Formula	Symmetry	System	Theory	Result	experiment
Si-II	-	Mn(Si), 1 out of 32	GGA-PBEsol	average DOS within approximately ±0.4 eV of the Fermi level 0.385 states/eV per atom; DOS spin polarization near E_F -9.14 %; total spin moment per cell 2.321 μ_B; largest local spin magnetic moment μ_spin 2.355 μ_B	-
K₂Pb₂Si₂O₇	No. 147	P(O) (2-fold site), 1 out of 14	GGA-PBE	a-axis lattice constant 5.745 Å; unit cell dimension c 8.350 Å; average distance from the dopant site to its 2 nearest neighbors 2.348 Å; relative variation of the volume per atom 5.768 %	-
Al₃PAs₂	No. 8	V(As)⁰ (site 3 of 4), simulation box of 36 atoms	GGA-PBE	total spin moment per cell 1 μ_B; largest local spin magnetic moment μ_spin 0.053 μ_B	-
1T-TaS₂	-	Se(S), 1 out of 18	PBE+D3(BJ)	substitutional energy 0.57 eV	-
AlGa₃O₆	No. 6	-	GGA-PBEsol	average bond length from Al to its 5 closest atoms 1.997 Å; average bond length from Ga to its 5 closest atoms 1.950 Å	-
zincblende SiGe	-	-	LDA	calculated band-gap energy 0.50 eV	Si0.5Ge0.5 (alloy, amorphous): optical gap = 1.45 eV (film, hydrogenated a-Si,Ge:H, about 50 at.% Ge, glow discharge, Tauc plot)
wurtzite BeTe	-	(112̄0) surface, 4.0-Å-thick slab	GGA-PBE	surface energy 0.30 J m-2	-
TiTaC₂	No. 166	W(Ta), 1 out of 8	MACE-MPA-0 (machine-learned potential)	substitutional energy 1.32 eV	-
ZnCd3Te4	P-43m	-	Stillinger-Weber (force field)	volume 32.5 Å³ per atom	-
RhGe	Pnma	(100) surface, 8.5 Å film	optB88-vdW	average DOS within approximately ±0.2 eV of the Fermi level 0.650 states/eV per atom	-
In2Ga2SSe3	P3m1	-	HSE06@PBE	calculated band-gap energy 1.35 eV	-
InGaPAs	No. 156	(112̄0) surface, 8.3-Å-thick slab	r2SCAN+D3(BJ)	valence band maximum below the vacuum level 5.52 eV	-
ScTaB₄	No. 47	P(B) (site 1 of 2), dopant: P, 25%	LDA	average DOS within approximately ±0.4 eV of the Fermi level 0.388 states/eV per atom	-
YCo5	P6/mmm	-	LDA	volume 12.8 Å³ per atom	volume = 13.88 Å³/atom (diffraction)
Y₂AlGaO₆	No. 146	-	MACE-MPA-0 (machine-learned potential)	E_form -3.11 eV/atom	-
SrPbBr₂I₂	No. 12	free-standing 2D crystal, thickness of 2 layers	PET-OMAD-S+D3(BJ) (machine-learned potential)	cleavage energy E_cl 0.28 J m-2	-